Simulation summary

tetragonal NbTiO₄ in No. 123 by r2SCAN → magnetic moment 0.2 μ_B/atom
tetragonal MnFeGe₄ in No. 97, (100)-oriented surface, 5.9-Å-thick slab by PBE → magnetic moment 0.6 μ_B/atom
Co, (001) film, t ≈ 10 Å, outermost Co atoms replaced with Pt by PBEsol (remark: doubtful) → magnetic moment 1.2 μ_B/atom
orthorhombic Fe₂AlB₂ in No. 65 by SCAN → magnetic moment 0.6 μ_B/atom; vs observed: saturation moment per atom = 0.5 μB (orthorhombic AlFe2B2 type, powder, SQUID magnetometry)
CoCu in P63/mmc, (10-10) surface, 6.4 Å film by PBEsol → magnetic moment 0.8 μ_B/atom
orthorhombic HfNbTi₂O₈ in No. 35 by PBEsol → magnetic moment 0.1 μ_B/atom
tetragonal CoPtNi in No. 107, (110)-oriented surface, 7.4-Å-thick slab by PBEsol → magnetic moment 0.9 μ_B/atom
trigonal Ni₃FePd₅Co₃ in No. 157 by WC → magnetic moment 1.0 μ_B/atom
tetragonal CoAgAl₂ in No. 123, (110)-oriented surface, 6.0-Å-thick slab by LDA → magnetic moment 0.0 μ_B/atom
rhombohedral NiFe in No. 166, (11-20)-oriented surface, 4.9-Å-thick slab by PBE → magnetic moment 1.7 μ_B/atom
AgCrSeTe in R3m by LDA → magnetic moment 0.7 μ_B/atom
monoclinic Li₂CoTiO₄ in No. 12, (010)-oriented surface, 7.4-Å-thick slab by r2SCAN → magnetic moment 0.4 μ_B/atom
orthorhombic Pd₂Ni₃ in No. 71, (001)-oriented surface, 6.8-Å-thick slab by PBEsol → magnetic moment 0.6 μ_B/atom
tetragonal TiTaRuCo in No. 99, (110)-oriented surface, 4.3-Å-thick slab by PBEsol → magnetic moment 0.0 μ_B/atom
B2 CoFe in Pm-3m by PBE → magnetic moment 2.2 μ_B/atom; vs observed: saturation moment per atom = 2.4 μB (nearly complete atomic order)
Li2VO3 in Cc, (010) surface, 12.7 Å film by PBE → magnetic moment 0.2 μ_B/atom
FeAg3 in Pm-3m by PBEsol (remark: not the ground state) → magnetic moment 0.7 μ_B/atom
trigonal GdY₂N₃ in No. 164, (11-20)-oriented surface, 6.9-Å-thick slab by PBEsol → magnetic moment 1.2 μ_B/atom
L12 TiCo₃ by AM05 → magnetic moment 0.6 μ_B/atom
beta-FeB by PBE → magnetic moment 0.6 μ_B/atom; vs observed: saturation moment per atom = 0.55 μB (beta-FeB type, 4 K, magnetometry)
FeTa2O6 in P42/mnm, (100) surface, 9.6 Å film by r2SCAN → magnetic moment 0.4 μ_B/atom
RhCo, (100) film, about 8 Å thick ({0001} on the underlying hexagonal axes) by r2SCAN → magnetic moment 1.5 μ_B/atom
L11 NiCu by RPBE → magnetic moment 0.1 μ_B/atom
Pt2Ni, (0001) film, about 13 Å thick ({111} on the underlying cubic axes), with Rh for the outermost Pt by PBE (remark: doubtful) → magnetic moment 0.7 μ_B/atom
tetragonal Sr₂ZrMnO₆ in No. 123 by HSE06 (remark: not the ground state) → magnetic moment 0.3 μ_B/atom
tetragonal Fe₂B in No. 140 by optB86b-vdW → magnetic moment 1.1 μ_B/atom; vs observed: saturation moment per atom = 1.27 μB (CuAl2 type)
triclinic TiVMo₂S₈ in No. 2 by LDA → magnetic moment 0.0 μ_B/atom
MnCoAl₂, (110) film, t ≈ 8 Å, outermost Al atoms replaced with Ga by r2SCAN → magnetic moment 0.9 μ_B/atom
MnSb, (10-10) film, t ≈ 10 Å, outermost Sb atoms replaced with As by r2SCAN → magnetic moment 1.8 μ_B/atom
tetragonal Mn₂ZnAl in No. 123, (110)-oriented surface, 7.7-Å-thick slab by PBE → magnetic moment 1.4 μ_B/atom
monoclinic RuCo₄ in No. 12 by r2SCAN → magnetic moment 1.6 μ_B/atom
tetragonal V₂MnFe in No. 123, (110)-oriented surface, 6.0-Å-thick slab by BLYP (remark: doubtful) → magnetic moment 0.2 μ_B/atom